Calculated properties

With GGA-PBEsol, we obtain for BaSrBiF (P4/nmm, #129) a calculated minimum direct energy gap of 0.729 eV.
With HSE, we obtain for α-TeO2 (P41212) (+2.4% uniaxial strain along [100], other dimensions held) a calculated minimum direct energy gap of 4.173 eV. In the lab, unstrained TeO2 (alpha-TeO2 (paratellurite), P41212) shows a smallest direct gap of 3.79 eV (powder, diffuse reflectance spectroscopy).
Calculations on ZrGe2C3 (Imm2, #44) (in the ZrSi2C3 lattice) with r²SCAN yield a calculated minimum direct energy gap of 0.868 eV.
Calculations on BiTeF (P6_3mc, #186) with DD-PBE0 yield a calculated minimum direct energy gap of 1.996 eV.
Calculations on Hf3SnS8 (P2) with evGW@r2SCAN yield a calculated minimum direct energy gap of 1.577 eV.
Calculations on Mg5CdO6 (P-3m1) (on the lattice of Mg5ZnO6) with DFT-LDA yield a calculated minimum direct energy gap of 2.757 eV.
Calculations on Rb4Se3S (P3m1, #156) with PBE0 yield a calculated minimum direct energy gap of 2.862 eV, a Hill-averaged shear modulus G_H of 7.76 GPa, an E_VRH of 19.48 GPa, a c11 of 30.45 GPa, a c12 of 15.43 GPa and a c13 of 6.36 GPa.
With rev-vdW-DF2, we obtain for TlTeS (P1, #1) (+1.5% equibiaxial strain in (001)) a calculated minimum direct energy gap of 0.688 eV.
Calculations on BaSiF (R-3m, #166) with M06-SX yield a calculated minimum direct energy gap of 0.501 eV.
With SOGGA, we obtain for cubic perovskite AgTaO3 a calculated minimum direct energy gap of 2.132 eV.
With r²SCAN, we obtain for Cs2RbRhF6 (R-3, #148) (remark: doubtful) a calculated minimum direct energy gap of 2.800 eV.
Calculations on ScCuSnS3 (P21/m) (on the lattice of YCuSnS3) with HSE yield a calculated minimum direct energy gap of 2.009 eV.
With HSE, we obtain for PbCdSe2 (Pmc2_1, #26) a calculated minimum direct energy gap of 2.406 eV and a hole effective mass (harmonic mean over directions) of 0.571 m₀.
With HSE, we obtain for Sr4OSe3 (R-3m, #166) a calculated minimum direct energy gap of 3.512 eV.
With evGW0@PBEsol, we obtain for MgO (Fm-3m, #225) a calculated minimum direct energy gap of 7.748 eV. When it is measured, the band gap is 7.8 eV (magnesia).
With r2SCAN+D3(BJ)-ATM, we obtain for KZnSO4F (C2/c, #15) a calculated minimum direct energy gap of 5.007 eV.
With HSE12s+SOC, we obtain for Pb3Sn2Se5 (Immm, #71) (remark: doubtful: the gap is so narrow that the bands may be crossed or inverted) a calculated minimum direct energy gap of 0.090 eV.
With rVV10, we obtain for PCl3 (P-1, #2) a calculated minimum direct energy gap of 3.540 eV.
Calculations on Sc2O3 (R-3, #148) with HSE yield a calculated minimum direct energy gap of 5.958 eV. In the lab, Sc2O3 (bixbyite, Ia-3) shows a band gap of 6.3 eV.
Calculations on Li4OBrI (I4mm, #107) with DD-r2SCANH yield a calculated minimum direct energy gap of 6.909 eV.
With HSE, we obtain for RaPbSeO6 (P312, #149) a calculated minimum direct energy gap of 2.990 eV.
With rSCAN, we obtain for AgNaSn2Cl6 (R3) a calculated minimum direct energy gap of 3.832 eV.
With GW (G₀W₀@HSE06), we obtain for GaPOS3 (P1, #1) a calculated minimum direct energy gap of 5.288 eV.
With HSE, we obtain for powellite (CaMoO4) (-2% equibiaxial strain in (001)) a calculated minimum direct energy gap of 4.897 eV. Experiment gives unstrained CaMoO4 (I41/a) a band gap of 4.76 eV (single crystal, optical absorption edge).
Calculations on BaCu2HfS4 (I222) (+2.4% uniaxial strain along [100]) with DD-RSH-CAM yield a calculated minimum direct energy gap of 3.112 eV.
Calculations on Cd2Si2AsP3 (C2) (on the lattice of Cd2Ge2AsP3) with r²SCAN yield a calculated minimum direct energy gap of 1.658 eV.
With r²SCAN, we obtain for K2AcLaSe4 (P2/m, #10) a calculated minimum direct energy gap of 2.768 eV.
With HSE, we obtain for stannite Cu2ZnGeS4 (uniaxial strain ε = +2.4% along [001]) a calculated minimum direct energy gap of 1.702 eV, an elastic strain energy of 2.078 meV atom⁻¹ and a tension-positive uniaxial stress of 1.500 GPa. As measured, unstrained Cu2ZnGeS4 (stannite, I-42m) has a band gap of 2.25 eV (300 K, direct).
Calculations on GaAlAsSb (R3m) (-3% biaxial strain in the (0001) plane, other dimensions held) with HSE yield a calculated minimum direct energy gap of 0.421 eV.
Calculations on Ga5Sc3N8 (P3m1, #156) (in the Ga5Al3N8 lattice) with HSE yield a calculated minimum direct energy gap of 4.287 eV.
With HSEsol+SOC, we obtain for Ga3AlN4 (R3m, #160) a calculated minimum direct energy gap of 3.543 eV. Experimentally, Ga3AlN4 (alloy, P63mc) has a band gap of 3.95 eV (film, 106 nm, 300 K, spectroscopic ellipsometry).
Calculations on RbNaAg2Se2 (P-3m1, #164) with SCAN yield a calculated minimum direct energy gap of 0.337 eV.